Simulation summary

Calculations on alpha-CsSb [P2₁2₁2₁, No. 19] with DFT-r2SCAN yield a cell volume per atom of 48.3 Å³/atom. In experiments on it, the volume is 46.16 Å³/atom (diffraction).
Calculations on sodium sulfide (Na₂S₃) [Cmcm, No. 63] with DFT-r2SCAN yield an optical dielectric constant calculated with r2SCAN of 4.28.
With DFT-r2SCAN, we obtain for nickel manganese sulfide (Ni₂MnS₃) [R3m, No. 160] an E_form of -0.68 eV per atom.
Calculations on NaMgScTeSe2 [R3m] with r2SCAN with spin-orbit coupling yield a Rashba character of the spin texture around the conduction band minimum in r²SCAN of 39 %, a single-axis share of the spin texture at the conduction band minimum in r²SCAN of 98 %, an overall proportion of CBM spin polarization along one axis from r2SCAN of 50 % and a r2SCAN VBM valley splitting of 0.000 meV.